Computed values

Mg3ZnGe2Si2N8 (P1) was studied in PET-MAD-S 1.6+D3(BJ) (machine-learned potential), where its bulk elastic modulus equals 175 GPa. Within SevenNet-l3i5 (machine-learned potential), Au1 Lu1 Pt3 Zr1 (Cm, monoclinic) is found to have a bulk elastic modulus of 149 GPa. Ta3Nb3C2N4 (C2) was studied in PET-OMat-S (machine-learned potential), where its bulk elastic modulus equals 283 GPa. Ge2 Mg1 O5 (Cmcm, orthorhombic) was studied in PBE, where its bulk elastic modulus equals 159 GPa. Within SevenNet-0 (machine-learned potential), SrPbTi2O6 (Fm-3m) is found to have a bulk elastic modulus of 166 GPa. Within PET-OMAD-S (machine-learned potential), ordered Mg₀.₅Cd₀.₅Al₂S₄ (F4̄3m, cubic) is found to have a bulk elastic modulus of 82 GPa. Ge1 Nb2 Se1 (Imm2, orthorhombic) was studied in PET-MAD-S 1.6 (machine-learned potential), where its bulk elastic modulus equals 151 GPa. Al2AsP (P21/m) was studied in PBEsol, where its bulk elastic modulus equals 71 GPa. ordered Ta₀.₅Nb₀.₅P (Pmm2, orthorhombic) was studied in SevenNet-0 (machine-learned potential), where its bulk elastic modulus equals 193 GPa. Al1 Cu1 In1 (Amm2, orthorhombic) was studied in PET-OMAD-S (machine-learned potential), where its bulk elastic modulus equals 85 GPa. thorium germanate (I4₁/amd, tetragonal) was studied in MACE-MPA-0 (machine-learned potential), where its bulk elastic modulus equals 149 GPa. When ThGeO4 (I41/amd) is measured, the bulk modulus is 166 GPa (zircon, powder, 298 K, third-order Birch-Murnaghan fit, high-pressure XRD). Within PET-OMat-S (machine-learned potential), Ge2 Si3 Sn1 (P3m1, trigonal) is found to have a bulk elastic modulus of 63 GPa. La4N3H2F (P2/m) was studied in PET-MAD-S 1.6 (machine-learned potential), where its bulk elastic modulus equals 78 GPa. Within PBEsol, C1 Nb1 Ta1 (P3m1, trigonal) is found to have a bulk elastic modulus of 256 GPa. Within PBEsol, ordered Sc₀.₆Al₀.₄N (C2/m, monoclinic) is found to have a bulk elastic modulus of 224 GPa. Within MACE-MPA-0 (machine-learned potential), ordered In₀.₅AlGa₀.₅O₃ (R3, rhombohedral) is found to have a bulk elastic modulus of 192 GPa. Within PET-MAD-S 1.6 (machine-learned potential), silver is found to have a bulk elastic modulus of 84 GPa. When Ag (Fm-3m) is measured, the bulk modulus is 101 GPa. Within PET-OMat-S (machine-learned potential), ordered NiGe₀.₅Si₀.₅ (Pmc2₁, orthorhombic) is found to have a bulk elastic modulus of 148 GPa. Within LDA, GeSb2Se2Te2 (R-3m) is found to have a bulk elastic modulus of 59 GPa. Ni4 Ti1 W1 (C2/m, monoclinic) was studied in PET-OMat-S (machine-learned potential), where its bulk elastic modulus equals 204 GPa. Within MACE-MPA-0 (machine-learned potential), Hf4Nb2CN5 (P-3m1) is found to have a bulk elastic modulus of 289 GPa. Within MACE-MPA-0 (machine-learned potential), ordered ScIn₀.₅Al₀.₅O₃ (Cm, monoclinic) is found to have a bulk elastic modulus of 128 GPa. Mo2 Si6 W1 (C222, orthorhombic) was studied in PBEsol, where its bulk elastic modulus equals 222 GPa. Within PET-OMat-S+D3(BJ) (machine-learned potential), ordered Cd₀.₇₅Zn₀.₂₅Se₀.₇₅S₀.₂₅ (Pm, monoclinic) is found to have a bulk elastic modulus of 54 GPa.